First-principles data

Ac₄C₂Cl₅ (space group Immm) / r²SCAN+rVV10 / volumetric mass density: 6.24 g/cm³ / decomposition energy ΔEd (compound minus competing phases): 3 meV per atom / cohesion energy: 5.32 eV/atom / density of states at the Fermi energy: 0.18 per eV per atom
anti-PbCl2-type dirubidium telluride / an optimally tuned hybrid (PBE-based, with a spin-orbit correction) / calculated band gap indirectness (E_dir − Eg) from the optimally tuned hybrid: 0.00 eV
PbSb2O6-type SrSb2O6 (space group P-31m) / GGA-PBE / ΔHf: -1.86 eV/atom
Hf₄CoNi (space group I422), non-spin-polarized / r²SCAN / bulk modulus B0: 134 GPa
Ca2Pt3O8 (space group R-3m) / GGA-PBE / mean atomic volume: 13.6 A^3/atom [experimental value: volume 13.13 Å³/atom (diffraction)]
K₂PtBr₆ (dipotassium hexabromoplatinate) (space group P2₁/c) / HSEsol / calculated band gap Eg: 2.47 eV
Mn₃As₂ (space group P3̄m1) / r²SCAN+U / volumetric mass density: 5.27 g/cm³
KNaO (space group P4/nmm) / GGA-PBE / volumetric mass density: 2.52 g/cm³ / decomposition energy ΔEd (compound minus competing phases): 15 meV per atom / cohesion energy: 2.78 eV/atom
SrCu₂SiS₄ (space group I4̄2m) / HSE / calculated minimum direct band gap: 2.54 eV [experimental value: SrCu2SiS4 (P31): smallest direct gap 3.4 eV (powder, diffuse reflectance)]
LuAuO₂ (space group P6₃/mmc) / r²SCANh / mean atomic volume: 15.6 A^3/atom
Li₂ZrV₂O₅ (space group C2/c) / r²SCAN / net magnetization: 0.00 Bohr magnetons per atom
BaTa₂Se₃S (space group Cmm2) / r²SCAN+rVV10 / shear modulus of elasticity: 37 GPa / Young's modulus E: 94 GPa
La₂Pt₂O₅ (space group P4₂/m) / r²SCAN / shear modulus of elasticity: 58 GPa / Young's modulus E: 155 GPa
NOCl (Tilden's reagent) (space group Pnma) / HSE06+D3 / calculated band gap Eg: 3.45 eV
emplectite (BiCuS₂) / GGA-PBE / mean atomic volume: 22.5 A^3/atom [experimental value: volume 21.81 Å³/atom (diffraction)]
In₄PbBi₅ (space group R3m), non-spin-polarized / r²SCAN / volumetric mass density: 7.34 g/cm³ / cohesion energy: 2.42 eV/atom / density of states at the Fermi energy: 0.13 per eV per atom
TlMo₃Se₃ (space group P6₃/m) / r²SCAN+rVV10 / net magnetization: 0.00 Bohr magnetons per atom
SnF₄ (stannic fluoride) (space group Fdd2) / r²SCAN+rVV10 / ΔHf: -2.63 eV/atom [experimental value: SnF4 (I4/mmm): formation enthalpy -1188 kJ/mol (298.15 K)]
half-Heusler ScPtSb / r²SCAN / calculated minimum direct band gap: 1.07 eV
PON (phosphoryl nitride) (space group C2) / GGA-PBE / ΔHf: -1.08 eV/atom [experimental value: PON (alloy, I-42d): formation enthalpy -1.284 eV/atom (298 K, high-temperature solution calorimetry in sodium molybdate melt)]
BiGeTaO₆ (space group P312) / r²SCAN+rVV10 / ΔHf: -2.22 eV/atom
CsKCu₄P₂ (space group R3m) / HSE / net magnetization: 0.00 Bohr magnetons per atom
Na4Co3O8 (space group P1) / r²SCAN / calculated minimum direct band gap: 0.72 eV
Mo₆Ir (space group R3̄) / r²SCAN / bulk modulus B0: 285 GPa
FeInO₃ (space group R3m) / r²SCAN+U / mean atomic volume: 11.8 A^3/atom [experimental value: FeInO3 (P63/mmc): volume 11.67 Å³/atom (296 K, diffraction)]
LiCaP (space group P6₃/mmc) / r²SCAN / mean atomic volume: 19.2 A^3/atom
MnCu₄Te₂ (space group R3̄m) / r²SCAN+rVV10 / ΔHf: -0.04 eV/atom
Na₈Fe₃S₈ (space group C2) / HSE / Eg (HSE06): 2.49 eV
Cs5Co2O7 (space group Cmcm) / r²SCAN+U / ΔHf: -1.30 eV/atom
TlGaSnSe₄ (space group I222) / r²SCAN / volumetric mass density: 5.38 g/cm³ / decomposition energy ΔEd (compound minus competing phases): 5 meV per atom / cohesion energy: 3.19 eV/atom [experimental value: TlGaSnSe4 (cubic, Pa-3): density 5.77 g/cm³ (X-ray density)]
TlCaCl₃ (thallium calcium chloride) (space group Cmcm) / r²SCAN / high-frequency dielectric constant ε∞ (r2SCAN): 3.37
CsPbLuF₆ (space group C2/m) / GGA-PBE / net magnetization: 0.00 Bohr magnetons per atom